{"compound": "CoKRb2H6", "space_group": "Fm-3m", "method": "DFT (PBEsol)", "Hill-averaged Poisson ratio": 0.233, "longitudinal sound velocity vl (polycrystalline) [km s⁻¹]": 3.931, "vt (polycrystal) [km s⁻¹]": 2.320, "Debye temperature ΘD from the average sound velocity [K]": 315.6}
{"compound": "NiCo5V2", "space_group": "I4/mmm", "method": "DFT (PBEsol)", "Hill-averaged Poisson ratio": 0.254, "longitudinal sound velocity vl (polycrystalline) [km s⁻¹]": 7.208, "vt (polycrystal) [km s⁻¹]": 4.140, "Debye temperature ΘD from the average sound velocity [K]": 625.6}
{"compound": "YKFr2Br6", "space_group": "Fm-3m", "method": "DFT (PBEsol)", "Hill-averaged Poisson ratio": 0.356}
{"compound": "ScTaCr4", "space_group": "F-43m", "method": "HSE06 hybrid DFT", "Hill-averaged Poisson ratio": 0.346}
{"compound": "NiMn2RhSe8", "space_group": "C2/m", "method": "r²SCAN+rVV10", "remark": "not the ground state", "Hill-averaged Poisson ratio": 0.315}
{"compound": "NiCu3Se4", "space_group": "P-43m", "method": "MACE-MPA-0 (machine-learned potential)", "Hill-averaged Poisson ratio": 0.271, "longitudinal sound velocity vl (polycrystalline) [km s⁻¹]": 2.921, "vt (polycrystal) [km s⁻¹]": 1.637, "Debye temperature ΘD from the average sound velocity [K]": 194.5}
{"compound": "InNi4Pd", "space_group": "F-43m", "method": "DFT (PBEsol)", "Hill-averaged Poisson ratio": 0.339}
{"compound": "Ni8Pd2CoMn", "space_group": "I4mm", "method": "r2SCAN meta-GGA", "Hill-averaged Poisson ratio": 0.306, "longitudinal sound velocity vl (polycrystalline) [km s⁻¹]": 5.747, "vt (polycrystal) [km s⁻¹]": 3.038, "Debye temperature ΘD from the average sound velocity [K]": 446.3}
{"compound": "SrAlO3", "space_group": "Pm-3m", "method": "HSE06 hybrid DFT", "Hill-averaged Poisson ratio": 0.282, "longitudinal sound velocity vl (polycrystalline) [km s⁻¹]": 7.536, "vt (polycrystal) [km s⁻¹]": 4.150, "Debye temperature ΘD from the average sound velocity [K]": 620.9}
{"compound": "Sn4Ir4Ca3", "space_group": "I-43m", "method": "DFT (PBEsol)", "Hill-averaged Poisson ratio": 0.385, "longitudinal sound velocity vl (polycrystalline) [km s⁻¹]": 4.074, "vt (polycrystal) [km s⁻¹]": 1.762, "Debye temperature ΘD from the average sound velocity [K]": 208.4}
{"compound": "InAgSeSO8", "space_group": "Cm", "method": "DFT (PBEsol)", "remark": "doubtful: two programs disagree under PBEsol", "Hill-averaged Poisson ratio": 0.302}
{"compound": "A15 PdV3", "method": "DFT (PBEsol)", "Hill-averaged Poisson ratio": 0.326, "longitudinal sound velocity vl (polycrystalline) [km s⁻¹]": 6.400, "vt (polycrystal) [km s⁻¹]": 3.254, "Debye temperature ΘD from the average sound velocity [K]": 457.2}
{"compound": "Mn2AlGaGe2", "space_group": "Imma", "method": "r2SCAN meta-GGA", "Hill-averaged Poisson ratio": 0.213, "longitudinal sound velocity vl (polycrystalline) [km s⁻¹]": 5.343, "vt (polycrystal) [km s⁻¹]": 3.227, "Debye temperature ΘD from the average sound velocity [K]": 430.9}
{"compound": "Y2BaO4", "space_group": "Fd-3m", "method": "r2SCAN meta-GGA", "Hill-averaged Poisson ratio": 0.363, "longitudinal sound velocity vl (polycrystalline) [km s⁻¹]": 5.548, "vt (polycrystal) [km s⁻¹]": 2.576, "Debye temperature ΘD from the average sound velocity [K]": 331.9}
{"compound": "Fr2NiCl6", "space_group": "Fm-3m", "method": "DFT (PBEsol)", "Hill-averaged Poisson ratio": 0.289, "longitudinal sound velocity vl (polycrystalline) [km s⁻¹]": 2.077, "vt (polycrystal) [km s⁻¹]": 1.132, "Debye temperature ΘD from the average sound velocity [K]": 120.8}
{"compound": "AuHf3N", "space_group": "Pm-3m", "method": "HSE06 hybrid DFT", "Hill-averaged Poisson ratio": 0.263, "longitudinal sound velocity vl (polycrystalline) [km s⁻¹]": 4.698, "vt (polycrystal) [km s⁻¹]": 2.663, "Debye temperature ΘD from the average sound velocity [K]": 343.4}
{"compound": "FeSi-type AlPt", "method": "r2SCAN meta-GGA", "Hill-averaged Poisson ratio": 0.320, "longitudinal sound velocity vl (polycrystalline) [km s⁻¹]": 4.980, "vt (polycrystal) [km s⁻¹]": 2.561, "Debye temperature ΘD from the average sound velocity [K]": 350.1}
{"compound": "NiZn2MgO4", "space_group": "Cmmm", "method": "DFT (PBEsol)", "Hill-averaged Poisson ratio": 0.302, "longitudinal sound velocity vl (polycrystalline) [km s⁻¹]": 6.995, "vt (polycrystal) [km s⁻¹]": 3.723, "Debye temperature ΘD from the average sound velocity [K]": 586.4}
{"compound": "TeS2", "space_group": "C2", "method": "PET-OMAD-S+D3(BJ) (machine-learned potential)", "Hill-averaged Poisson ratio": 0.275, "longitudinal sound velocity vl (polycrystalline) [km s⁻¹]": 3.674, "vt (polycrystal) [km s⁻¹]": 2.048, "Debye temperature ΘD from the average sound velocity [K]": 241.4}
{"compound": "Ga3AlCu4Zr4", "space_group": "P-43m", "method": "MACE-MPA-0 (machine-learned potential)", "Hill-averaged Poisson ratio": 0.291, "longitudinal sound velocity vl (polycrystalline) [km s⁻¹]": 4.915, "vt (polycrystal) [km s⁻¹]": 2.670, "Debye temperature ΘD from the average sound velocity [K]": 337.2}
{"compound": "Cu3SbS4", "space_group": "P-43m", "method": "DFT (PBEsol)", "Hill-averaged Poisson ratio": 0.363}
{"compound": "CdZnLi8N4", "space_group": "P2/m", "method": "DFT (PBEsol)", "Hill-averaged Poisson ratio": 0.233, "longitudinal sound velocity vl (polycrystalline) [km s⁻¹]": 6.231, "vt (polycrystal) [km s⁻¹]": 3.676, "Debye temperature ΘD from the average sound velocity [K]": 552.9}
{"compound": "rock-salt LaTe", "space_group": "Fm-3m", "method": "rev-vdW-DF2", "Hill-averaged Poisson ratio": 0.350, "longitudinal sound velocity vl (polycrystalline) [km s⁻¹]": 3.627, "vt (polycrystal) [km s⁻¹]": 1.740, "Debye temperature ΘD from the average sound velocity [K]": 179.6, "observed": "Debye temperature = 175 K (calorimetric, low-temperature specific heat)"}
{"compound": "Cr2RhRuP4", "space_group": "Pm", "method": "r2SCAN meta-GGA", "remark": "not the ground state; doubtful: it relaxed to a cell whose proportions differ from the given one's by over 8%", "Hill-averaged Poisson ratio": 0.237, "longitudinal sound velocity vl (polycrystalline) [km s⁻¹]": 6.397, "vt (polycrystal) [km s⁻¹]": 3.753, "Debye temperature ΘD from the average sound velocity [K]": 519.5}
{"compound": "Ta3Sr4NaO12", "space_group": "Im-3m", "method": "MACE-MPA-0 (machine-learned potential)", "Hill-averaged Poisson ratio": 0.255, "longitudinal sound velocity vl (polycrystalline) [km s⁻¹]": 5.882, "vt (polycrystal) [km s⁻¹]": 3.373, "Debye temperature ΘD from the average sound velocity [K]": 464.4}
{"compound": "Pt2Sc2Se7", "space_group": "Fd-3m", "method": "PET-OMat-S (machine-learned potential)", "Hill-averaged Poisson ratio": 0.327, "longitudinal sound velocity vl (polycrystalline) [km s⁻¹]": 4.362, "vt (polycrystal) [km s⁻¹]": 2.212, "Debye temperature ΘD from the average sound velocity [K]": 260.8}
{"compound": "AlPtMnTi", "space_group": "F-43m", "method": "DFT (PBEsol)", "Hill-averaged Poisson ratio": 0.279, "longitudinal sound velocity vl (polycrystalline) [km s⁻¹]": 5.945, "vt (polycrystal) [km s⁻¹]": 3.291, "Debye temperature ΘD from the average sound velocity [K]": 459.8}
{"compound": "AlPtTcTi", "space_group": "F-43m", "method": "DFT (PBEsol)", "Hill-averaged Poisson ratio": 0.275}
{"compound": "NiPd2", "space_group": "Immm", "method": "DFT (PBEsol)", "Hill-averaged Poisson ratio": 0.348, "longitudinal sound velocity vl (polycrystalline) [km s⁻¹]": 5.150, "vt (polycrystal) [km s⁻¹]": 2.484, "Debye temperature ΘD from the average sound velocity [K]": 350.6}
{"compound": "TaBaO3", "space_group": "Pm-3m", "method": "DFT (PBEsol)", "Hill-averaged Poisson ratio": 0.289, "longitudinal sound velocity vl (polycrystalline) [km s⁻¹]": 6.023, "vt (polycrystal) [km s⁻¹]": 3.283, "Debye temperature ΘD from the average sound velocity [K]": 457.8}
{"compound": "InAl2Fe3Co6", "space_group": "Immm", "method": "DFT (PBEsol)", "Hill-averaged Poisson ratio": 0.297, "longitudinal sound velocity vl (polycrystalline) [km s⁻¹]": 6.327, "vt (polycrystal) [km s⁻¹]": 3.397, "Debye temperature ΘD from the average sound velocity [K]": 497.8}
{"compound": "Al5Cr3V", "space_group": "Imm2", "method": "r2SCAN meta-GGA", "remark": "doubtful", "Hill-averaged Poisson ratio": 0.197, "longitudinal sound velocity vl (polycrystalline) [km s⁻¹]": 6.773, "vt (polycrystal) [km s⁻¹]": 4.161, "Debye temperature ΘD from the average sound velocity [K]": 557.1}